crystal & space group & case & experiment & functional & remark & calculated lowest direct bandgap [eV] \\
\hline
Na$_{3}$PS$_{4}$ (sodium thiophosphate) & - & thin film exposing the (001) face, roughly 14 angstroms thick, using the ordered phase's crystallographic axes, outermost sulfur atoms replaced by oxygen & - & WC & - & 2.404 \\
AuScSSe & P3m1 & two-dimensional structure, N = 3 layers & - & HSE06 & doubtful: the run may have ended in a false, metastable or unconverged electronic or spin state & 0.206 \\
InTe (indium monotelluride) & P6$_{3}$/mmc & two-dimensional structure, N = 2 layers & InTe (P63/mmc): band gap 1.8 eV (film, 2 layers, scanning tunnelling spectroscopy) & HSE06@PBE & - & 1.613 \\
alpha-quartz silica (0001) & - & slab thickness = 18.4 Å & bulk SiO2 (P42/mnm): optical gap 8.75 eV (single crystal, 290 K, optical absorption threshold) & HSE06@PBE & - & 5.586 \\
GaAlAs$_{2}$ & P3m1 & - & - & HSE06 & - & 1.554 \\
CdSe & - & (10-10) film, about 8 Å thick, with S for the outermost Se & - & rVV10 & - & 1.319 \\
β-silicon nitride (0001) & - & slab thickness = 5.8 Å & bulk Si3N4 (Fd-3m): band gap 5.05 eV & HSE06@PBE & - & 3.744 \\
Sc$_{3}$In$_{2}$N$_{5}$ & Immm & - & - & PBEsol & - & 1.062 \\
red zinc diphosphide (001) & - & slab thickness = 18.4 Å & bulk ZnP2 (P43212): smallest direct gap 2.46 eV (at an unstated temperature) & HSE06@PBE & - & 2.466 \\
AgCuCl$_{2}$ (11$\bar{2}$0) & P3m1 & slab thickness = 7.9 Å & - & HSEsol & - & 2.866 \\
InGaSb2 & P3m1 & (11-20) surface, 8.9 Å film & bulk Ga0.5In0.5Sb (alloy, F-43m): band gap 0.34 eV & PBE & - & 1.167 \\
lautite (CuAsS) & Pnma & (010) slab, slab thickness = 5.6 Å & - & PBEsol & - & 0.869 \\
CuBS2 & I-42d & (110) surface, 3.5 Å film & bulk CuBS2 (I-42d): band gap 3.61 eV (powder, UV-Vis diffuse reflectance) & PBEsol & - & 2.122 \\
GaAl$_{2}$Sb$_{3}$ (010) & Imm2 & slab thickness = 19.6 Å & - & HSE06@PBE & - & 1.617 \\
MoAsF & R3m & - & - & PBE+D3(BJ) & - & 1.310 \\
HfSn$_{3}$S$_{8}$ & P$\bar{3}$m1 & two-dimensional structure, N = 2 layers & - & LDA & - & 0.871 \\
BaSrPI & R3m & - & - & LDA & - & 1.272 \\
M'-type yttrium tantalate & - & - & YTaO4 (C2/c): optical gap 5.0 eV (single crystal, absorption edge from Tauc plots of polarized transmittance) & HSE06@PBE & - & 6.377 \\
InGa$_{2}$N$_{3}$ (100) & Cmc2$_{1}$ & slab thickness = 9.9 Å & - & HSE06@PBE & - & 2.349 \\
MgZnO$_{2}$ (11$\bar{2}$0) & P3m1 & slab thickness = 9.8 Å & MgZnO2 (alloy, P63mc): band gap 4.5 eV (film) & HSE03 & doubtful: differences from other cells or methods may come from unequal k-meshes, smearings or other settings & 3.502 \\
WSeTe & P6$_{3}$mc & two-dimensional structure, N = 3 layers & - & HSEsol & - & 0.822 \\
Na$_{2}$PS$_{3}$ (110) & C2/m & slab thickness = 5.6 Å & - & HSE06@PBE & - & 4.312 \\
MgCdTe$_{2}$ (11$\bar{2}$0) & P3m1 & slab thickness = 9.2 Å & - & PBE+D4 & - & 2.129 \\
rh-indium oxide (0001) & - & slab thickness = 9.8 Å & bulk In2O3 (Ia-3): band gap 2.6 eV & PBE0@PBE & - & 3.349 \\